DFT (PBE) gives Ni9Pt2Mn in P4/mmm a net magnetic moment of 0.83 μB/atom. r²SCAN+D3(BJ) gives hydrogen chloride in I4mm (P = 4 GPa) (remark: doubtful) a volume of 14.7 Å³/atom. As measured, HCl (Cmc21) at ambient pressure has a volume of 19.77 Å³/atom (diffraction).